DFT results

Crystal	Symmetry	observed	Theory	Result
URu₂Si₂	I4/mmm	a = 4.124, c = 9.582 Å (ThCr2Si2 type)	LAK	unit-cell parameter a 4.206 angstrom; lattice parameter c 9.622 angstrom
kosmochlor (NaCrSi₂O₆)	-	bulk modulus = 127.5 GPa (single crystal, single-crystal X-ray P-V data to 9.28 GPa)	r2SCAN+U	incompressibility 133 GPa
cubic Sc2O3	Ia-3	volume = 11.80 Å³/atom (diffraction)	DFT-PBE	volume per atom 12.1 Å3/atom
L12 TmIn₃	-	-	RPBE	enthalpy of formation -0.33 eV atom⁻¹
monticellite (calcium magnesium orthosilicate)	Pnma	a = 11.105, b = 6.381, c = 4.821 Å (diffraction, on the paper's own axes)	HSE06+D3	unit-cell parameter a 10.982 angstrom; lattice parameter b 6.308 angstrom; lattice parameter c 4.778 angstrom
ErPt₂	Fd-3m	formation enthalpy = -323.3 kJ/mol, or -1.117 eV/atom (powder, direct synthesis calorimetry)	DFT-PBE	enthalpy of formation -1.11 eV atom⁻¹
cubic BAs	F-43m	zone-centre TO phonon = 695 cm⁻¹ (zinc blende, Raman scattering)	rVV10	zone-centre transverse optical phonon frequency 669 cm^-1
antifluorite sodium monosulfide	Fm-3m	formation enthalpy = -366.1 kJ/mol, or -1.2648 eV/atom (298 K)	PBE0	enthalpy of formation -1.19 eV atom⁻¹
Heusler Ni₂TiSn	-	volume = 14.11 Å³/atom (diffraction)	PET-OMat (a learned potential that was trained on PBE), at its own relaxed structure and not DFT's	volume per atom 14.3 Å3/atom
AlSb	F-43m	static permittivity = 12.04	DFT-HSE06	total (electronic + ionic) dielectric constant 11.3
silicon(IV) iodide (SiI₄)	Pa-3	a = 11.9 Å (cubic, DI_1 type, single crystal)	DFT-r2SCAN	unit-cell parameter a 12.291 angstrom
wurtzite cadmium(II) selenide	P6₃mc	volume = 28.05 Å³/atom (diffraction)	DFT-HSE06	volume per atom 29.0 Å3/atom
Sr₂Si₅N₈	Pmn2₁	-	MS2	unit-cell parameter a 5.696 angstrom; lattice parameter b 6.834 angstrom; lattice parameter c 9.315 angstrom
magnesium aluminium oxide spinel	Fd-3m	volume = 9.42 Å³/atom (diffraction)	DFT-PBEsol	volume per atom 9.5 Å3/atom
ytterbium monoarsenide (YbAs)	Fm-3m	C11 = 250.5 GPa (NaCl structure, single crystal, Brillouin scattering), C12 = 147.8 GPa (NaCl structure, single crystal, Brillouin scattering)	AM05	shear modulus of a randomly oriented polycrystal 32.5 GPa; isotropic Young's modulus 83.2 GPa; aggregate Poisson's ratio 0.280; C11 162 GPa; C12 13.5 GPa; C13 13.5 GPa
cubic perovskite calcium titanium trioxide	-	CaTiO3 (Pnma): volume = 11.17 Å³/atom (diffraction)	revTPSS	volume per atom 11.6 Å3/atom